Calculated properties

MgGeN₂ (#156) was studied in PBEsol, where its lattice constant a equals 3.209 Å, its unit-cell parameter c equals 5.369 Å, its ρ equals 4.333 g/cm^3 and its mean NN distance equals 1.875 Å. In the lab, MgGeN2 (Pna21) shows a density of 4.41 g/cm³ (X-ray density, X-ray powder diffraction).
Within r²SCAN, Ge5SiN8 (R-3m) (-1.2% uniaxial strain along [1-100]) is found to have a lattice constant a of 5.714 Å, a unit-cell parameter c of 14.11 Å, a ρ of 6.239 g/cm^3, a mean NN distance of 1.900 Å, a minimum distance from Ge to its nearest neighbors of 1.869 Å and a maximum first-shell bond length around germanium of 1.991 Å.
Within r²SCAN, ordered Zr₀.₁₂₅Ti₀.₈₇₅Si (#47) is found to have a lattice constant a of 3.679 Å, a length of lattice vector b of 7.655 Å, a unit-cell parameter c of 8.451 Å, a ρ of 4.542 g/cm^3 and a mean NN distance of 2.643 Å.
CuSnO2 (P4mm) was studied in rVV10, where its lattice constant a equals 3.865 Å, its ρ equals 5.502 g/cm^3 and its mean NN distance equals 2.046 Å.
Within PBE, TaTiPd2Si4 (Pm) is found to have a lattice constant a of 4.811 Å, a length of lattice vector b of 3.632 Å, a unit-cell parameter c of 7.027 Å, a ρ of 7.495 g/cm^3, a mean NN distance of 2.502 Å and a conventional unit-cell parameter β of 91.49 °.
alpha-Si₃N₄ (#159) ((0001) biaxial strain, ε = +0.5%) was studied in PBEsol, where its lattice constant a equals 7.813 Å, its unit-cell parameter c equals 5.619 Å, its ρ equals 3.137 g/cm^3, its mean NN distance equals 1.735 Å, its minimum distance from N to its nearest neighbors equals 1.729 Å and its maximum first-shell bond length around nitrogen equals 1.756 Å. Measurements on unstrained Si3N4 (hexagonal, P31c) find a = 7.748, c = 5.618 Å (298 K, hexagonal form with the longer c axis). Measurements on unstrained Si3N4 (α, P31c) find a density of 3.19 g/cm³.
Within LDA, TaLi₂SbO₆ (#146) ((0001) biaxial strain, ε = +0.5%) is found to have a lattice constant a of 5.109 Å, a unit-cell parameter c of 13.56 Å, a ρ of 6.704 g/cm^3, a mean NN distance of 1.955 Å, a minimum distance from Sb to its nearest neighbors of 1.959 Å and a maximum first-shell bond length around antimony of 2.000 Å.
Within PBE+U, V₃CrCuO₁₀ (#12) is found to have a lattice constant a of 20.54 Å, a length of lattice vector b of 3.629 Å, a unit-cell parameter c of 10.04 Å and a conventional unit-cell parameter β of 95.40 °.
Within PBEsol, CoMnP (#62) ((100) biaxial strain, ε = -1%) is found to have a lattice constant a of 5.828 Å, a length of lattice vector b of 3.378 Å, a unit-cell parameter c of 6.526 Å, a ρ of 7.488 g/cm^3, a mean NN distance of 2.216 Å and a minimum distance from P to its nearest neighbors of 2.141 Å. Measurements on CoMnP (Pnma) find a = 5.96, b = 3.49, c = 6.717 Å (diffraction, on the paper's own axes).
Within r²SCAN, Pb7SSe3Te3 (Cm) is found to have a lattice constant a of 14.09 Å, a length of lattice vector b of 6.335 Å, a unit-cell parameter c of 9.981 Å, a ρ of 7.921 g/cm^3, a mean NN distance of 3.040 Å and a conventional unit-cell parameter β of 98.28 °.
Within PBE, Fe₂BiScO₆ (#146) (nonmagnetic calculation) is found to have a lattice constant a of 5.299 Å, a unit-cell parameter c of 13.27 Å, a ρ of 7.128 g/cm^3 and a mean NN distance of 1.992 Å.
Within PBE+U, Cr₂CaSr₂O₇ (#63) is found to have a lattice constant a of 20.22 Å, a length of lattice vector b of 5.453 Å and a unit-cell parameter c of 5.400 Å.
Within r²SCAN, ZrAlLuO₅ (#38) (at p = 6 GPa) is found to have a lattice constant a of 10.38 Å, a length of lattice vector b of 3.817 Å, a unit-cell parameter c of 10.26 Å, a ρ of 6.103 g/cm^3, a mean NN distance of 1.963 Å and a Zr-site bond length averaged over the 6 nearest neighbours of 2.104 Å.
Lu₂La₂Si₃ (#187) (at p = 1.5 GPa) was studied in r²SCAN, where its lattice constant a equals 4.633 Å, its unit-cell parameter c equals 11.23 Å, its ρ equals 5.664 g/cm^3, its mean NN distance equals 2.734 Å and its average Lu-site bond length (first coordination sphere) equals 2.849 Å.
Within PBE, NbScY₂O₇ (#8) ((010) biaxial strain, ε = -1.2%) is found to have a lattice constant a of 6.747 Å, a length of lattice vector b of 9.729 Å, a unit-cell parameter c of 5.432 Å, a ρ of 4.052 g/cm^3, a mean NN distance of 1.976 Å and a minimum distance from O to its nearest neighbors of 1.821 Å.
Within PBEsol, Cu₄Ni₃ (#12) (uniaxially strained by +0.5% along [010]) is found to have a lattice constant a of 8.250 Å, a length of lattice vector b of 2.501 Å, a unit-cell parameter c of 7.463 Å, a ρ of 9.325 g/cm^3, a mean NN distance of 2.463 Å and a minimum distance from Ni to its nearest neighbors of 2.439 Å.